Compound & Symmetry & Case & Functional & Result & measured \\
\hline
Sr$_{2}$ZnPBi & P-1 & germanium-for-bismuth substitution, 1 in 6 & hybrid DFT (HSE06) & calculated largest eigenvalue gap in the neighborhood of the Fermi level 0.618 eV; calculated energy gap between occupied and unoccupied states 0.000 eV & - \\
WMoS4 & P-6m2 & Bi substituting for S (next to 3 Mo), 1 in 16 & r2SCAN+rVV10 & calculated largest eigenvalue gap in the neighborhood of the Fermi level 0.822 eV; calculated energy gap between occupied and unoccupied states 0.000 eV & undoped WMoS4 (alloy, P63/mmc): band gap = 1.4 eV (photoluminescence at ambient conditions) \\
HgGa$_{4}$P$_{4}$Se & Cm & - & SG4 & calculated largest eigenvalue gap in the neighborhood of the Fermi level 0.811 eV; calculated energy gap between occupied and unoccupied states 0.811 eV & - \\
KYIn$_{2}$Cl$_{6}$ & R3 & - & SOGGA11-X & calculated largest eigenvalue gap in the neighborhood of the Fermi level 6.060 eV; calculated energy gap between occupied and unoccupied states 6.060 eV & - \\
cadmium diphosphide (CdP$_{2}$) & Pna2$_{1}$ & tin-for-phosphorus substitution (site 2 of 2), 1 in 16 & DFT (r2SCAN) & calculated largest eigenvalue gap in the neighborhood of the Fermi level 0.966 eV; calculated energy gap between occupied and unoccupied states 0.000 eV & undoped CdP2 (P43212): band gap = 2.02 eV (single crystal, 293 K) \\
TiSnPt$_{2}$Se$_{8}$ & - & freestanding sheet & hybrid DFT (HSE06) & calculated largest eigenvalue gap in the neighborhood of the Fermi level 1.252 eV; calculated energy gap between occupied and unoccupied states 1.252 eV & - \\
GdTaO4 & P2/c & Mo substituting for Ta, 25% Mo & hybrid DFT (HSE06) & calculated largest eigenvalue gap in the neighborhood of the Fermi level 2.167 eV; calculated energy gap between occupied and unoccupied states 1.996 eV; total spin magnetic moment of the cell 29 μB; maximum atom-resolved spin moment 6.949 μB & - \\
Cd$_{3}$PCl$_{3}$ & Pm & nitrogen-for-phosphorus substitution, 1 in 4 & HSE12+SOC & calculated largest eigenvalue gap in the neighborhood of the Fermi level 2.396 eV; calculated energy gap between occupied and unoccupied states 2.396 eV & undoped Cd3PCl3 (phase not stated): optical gap = 2.7 eV (UV-visible absorption) \\